DFT results

Bi2O2Se (space group I4/mmm, #139), +0.75% equibiaxial strain in (001) by PBE+D4 => directional harmonic mean hole mass ⟨1/mh*⟩⁻¹ 0.486 m_e, total energy per atom referenced to zero strain 1.305 meV/atom, average in-plane stress (σxx + σyy)/2 (tensile > 0) 1.470 GPa [expt.: unstrained Bi2O2Se (I4/mmm): hole mass 2.41 m_e (single crystal, longitudinal, ARPES)]
Rb2PtC2 (space group P-3m1, #164), +3% equibiaxial strain in (0001) by GGA-PBEsol (remark: doubtful) => directional harmonic mean hole mass ⟨1/mh*⟩⁻¹ 0.431 m_e
Si2N2O (space group Cmc21, #36), pressurized to 4 GPa by LDA (remark: doubtful) => directional harmonic mean hole mass ⟨1/mh*⟩⁻¹ 3.315 m_e
NaCl-type SrS by r²SCAN => directional harmonic mean hole mass ⟨1/mh*⟩⁻¹ 0.545 m_e
InAl2P2As (space group P3m1) by revPBE+D3(BJ) => directional harmonic mean hole mass ⟨1/mh*⟩⁻¹ 0.281 m_e
CaZn2P2 (space group P-3m1, #164) by BLYP => directional harmonic mean hole mass ⟨1/mh*⟩⁻¹ 0.221 m_e
ordered Mg0.5Zn0.5O (space group P-4m2, #115), -2% equibiaxial strain in (100) by PBE+rVV10L => directional harmonic mean hole mass ⟨1/mh*⟩⁻¹ 0.817 m_e, total energy per atom referenced to zero strain 6.581 meV/atom, average in-plane stress (σxx + σyy)/2 (tensile > 0) -4.121 GPa
GeC (space group R-3m, #166) by r2SCAN+D3(BJ) => directional harmonic mean hole mass ⟨1/mh*⟩⁻¹ 0.291 m_e
TiCoBi (space group F-43m, #216) by LDA => directional harmonic mean hole mass ⟨1/mh*⟩⁻¹ 0.673 m_e, polycrystalline shear modulus in the Voigt-Reuss-Hill approximation 59.31 GPa, E_VRH 157.0 GPa, C11 263.0 GPa, C12 90.36 GPa
dolomite CaMgC2O6 (space group R-3) by GGA-PBEsol (remark: doubtful) => directional harmonic mean hole mass ⟨1/mh*⟩⁻¹ 3.932 m_e
K2Te (space group Fm-3m, #225), +2% equibiaxial strain in (001) by GGA-PBEsol (remark: doubtful) => directional harmonic mean hole mass ⟨1/mh*⟩⁻¹ 2.339 m_e
ordered Sc0.5Al0.5N (space group P4/mmm, #123) by LDA => directional harmonic mean hole mass ⟨1/mh*⟩⁻¹ 0.287 m_e